Simulation summary

At the HSEsol level, ScInN2 (R-3m, No. 166) shows a calculated E_gap of 3.05 eV.
At the DFT (r2SCAN) level, monoclinic potassium hexachlorostannate shows a V/N of 28.3 Å^3/atom. In the lab, K2SnCl6 (P4/mnc) shows a volume of 27.61 Å³/atom (diffraction).